First-principles data

In experiments on unstrained TiN (Fm-3m), the volume is 9.51 Å³/atom (diffraction). DFT-r2SCAN predicts that rock-salt TiN (uniaxial strain ε = -0.5% along [001]) has a cell volume per atom of 9.5 Å3/atom.

PW91 predicts that La4Mn3FeSi4 in Pmm2 (remark: doubtful: it includes the strain energy of another functional's geometry) has a formation enthalpy of -0.51 eV atom⁻¹.